First-principles data

strontium diazide in Fddd, No. 70 was studied in BLYP, where its volume equals 16.1 Å³/atom.
Within r²SCAN, YGG (YGG) is found to have a volume of 11.6 Å³/atom. In the lab, Y3Ga5O12 (Ia-3d) shows a volume of 11.55 Å³/atom (diffraction).